Simulation summary

hexagonal LiZn<sub>3</sub> (space group P6<sub>3</sub>/mmc), Ga replacing Li, 1/6 substitution; DFT-r2SCAN (remark: doubtful); substitutional energy: 0.83 eV
orthorhombic Na<sub>2</sub>CdCl<sub>4</sub> (space group Pbam), (010) surface plane, thickness t = 5.9 Å; BLYP; E<sub>vac</sub> − E<sub>CBM</sub>: 3.18 eV
C14 ZrMn<sub>2</sub>; DFT-r2SCAN; average DOS within approximately ±0.4 eV of the Fermi level: 0.875 states/eV per atom; near-E<sub>F</sub> spin polarization: 15.67 %; maximum site-projected spin moment: 2.253 Bohr magnetons
InAs; B3LYP; calculated widest band gap in the vicinity of the Fermi level: 0.789 eV; calculated energy gap between occupied and unoccupied states: 0.789 eV; vs experiment: band gap = 0.36 eV (zinc blende)
rhombohedral Li<sub>3</sub>Al<sub>2</sub> (space group R-3m); DFT-PBEsol; a: 4.430 Å; cell length c: 14.01 Å; vs experiment: a = 4.482, c = 14.18 Å (powder X-ray diffraction)
L12 Ni<sub>3</sub>Fe (space group Pm-3m); EAM (force field); volume: 10.4 Å³/atom; vs experiment: volume = 11.14 Å³/atom (diffraction)
Ta6CN2 (space group P312); DFT-PBE; average DOS within approximately ±0.4 eV of the Fermi level: 0.308 states/eV per atom
rutile SnO2 (space group P42/mnm), (100) surface, 7.2 Å film; DFT-PBE; surface energy γ: 1.06 J/m2
monoclinic ordered ZnS<sub>0.75</sub>Se<sub>0.25</sub> (space group Cm), (010) surface plane, thickness t = 9.6 Å; DFT-PBEsol; surface energy γ: 0.43 J/m2
monoclinic In<sub>6</sub>Sn (space group C2/m), (100) surface plane, thickness t = 11.2 Å; revPBE; average DOS within approximately ±0.2 eV of the Fermi level: 0.573 states/eV per atom
monoclinic ordered MoS<sub>1.5</sub>Se<sub>0.5</sub> (space group Cm); rVV10; calculated direct band gap: 1.406 eV
AlB2-type YB2 (space group P6/mmm), C substituting for B, 25% C; DFT-r2SCAN; average DOS within approximately ±0.4 eV of the Fermi level: 0.232 states/eV per atom
Pb2ZrTiO6 (space group I4mm); DFT-PBEsol; calculated widest band gap in the vicinity of the Fermi level: 2.165 eV; calculated energy gap between occupied and unoccupied states: 2.165 eV
monoclinic ordered SrHf<sub>0.5</sub>Zr<sub>0.5</sub>O<sub>3</sub> (space group P2<sub>1</sub>/c), (001) surface plane, thickness t = 11.7 Å; DFT-PBEsol; ionisation energy: 5.82 eV
MgO, film with its surfaces parallel to the (110) planes, thickness ≈ 10 Å, Ni substituted for the outermost Mg; DFT-r2SCAN; net spin moment: 0.29 Bohr magnetons per atom
half-Heusler TiPtGe, Al replacing Ge, 1/8 substitution; DFT-PBE (remark: doubtful); total magnetization of the cell: 0.412 Bohr magnetons; maximum site-projected spin moment: 0.076 Bohr magnetons